First-principles data

| Compound | Symmetry | Case | Method | Remark | Volume [Å³/atom] | measured |
|---|---|---|---|---|---|---|
| ZrWAlC | No. 186 | - | r²SCAN | - | 15 | - |
| B2NAs | No. 115 | under uniaxial strain of +1.5% in the [110] direction | GFN1-xTB (tight binding) | - | 10 | - |
| BaSn | No. 63 | - | PET-OMat-S (machine-learned potential) | - | 41 | volume 38.53 Å³/atom (diffraction) |
| AlB2-type YB2 | No. 191 | ε_biax = -0.75% in the (10-10) plane | WC | - | 12 | unstrained YB2 (P6/mmm): volume 11.98 Å³/atom (diffraction) |
| Ga-I | - | under an applied pressure of 5 GPa | MACE-MPA-0 (machine-learned potential) | - | 19 | Ga (Cmce) at ambient pressure: volume 19.47 Å³/atom (diffraction) |
| PtRh | No. 141 | - | PET-OMAD-S (machine-learned potential) | - | 14 | - |
| face-centered cubic Ir | - | - | GFN1-xTB (tight binding) | - | 15 | volume 14.15 Å³/atom (diffraction) |
| Li3Sb | No. 225 | - | r²SCAN | - | 17 | volume 17.64 Å³/atom (diffraction) |
| B3 AlAs | - | - | GGA-PBEsol | - | 23 | volume 22.67 Å³/atom (diffraction) |
| WCo2Al | No. 123 | - | LDA | - | 12 | - |
| Pb2SnS2Se | No. 139 | ε_biax = -0.75% in the (001) plane | LDA | - | 24 | - |
| cubic BP | - | - | GGA-PBEsol | - | 12 | volume 11.77 Å³/atom (diffraction) |
| RbAgBr2 | P4/mmm | - | GGA-PBE | - | 34 | - |
| Mo2NbCN2 | No. 156 | - | GGA-PBE | - | 11 | - |
| NbSiC2 | No. 156 | - | PET-OMat-S (machine-learned potential) | - | 12 | - |
| YSi2 | No. 139 | - | SevenNet-0 (machine-learned potential) | doubtful: it relaxed to a cell whose proportions differ from the given one's by over 8% | 19 | YSi2 (P6/mmm): volume 17.53 Å³/atom (diffraction) |
| TiNbN2 | P-3m1 | - | PET-MAD-S 1.6 (machine-learned potential) | - | 10 | - |
| ZnO | No. 216 | under an applied pressure of 9 GPa | GGA-PBEsol | - | 11 | ZnO (P63mc) at ambient pressure: volume 11.80 Å³/atom (diffraction) |
| L11 PtCu | R-3m | at 3 GPa | r²SCAN | - | 13 | - |
| Hf2Pd | No. 139 | ε_biax = -1% in the (001) plane | GGA-PBEsol | - | 19 | unstrained Hf2Pd (I4/mmm): volume 19.48 Å³/atom (diffraction) |
| hcp Mg | - | - | GGA-PBEsol | - | 23 | volume 23.79 Å³/atom (diffraction) |
| NaCl-type RbBr | - | - | r²SCAN | - | 42 | volume 40.65 Å³/atom (diffraction) |
| NiPt3Al4 | No. 229 | - | EAM (force field) | - | 15 | - |
| face-centered cubic Pt | - | ε_biax = +1.2% in the (001) plane | MACE-MPA-0 (machine-learned potential) | - | 16 | unstrained Pt (Fm-3m): volume 15.09 Å³/atom (diffraction) |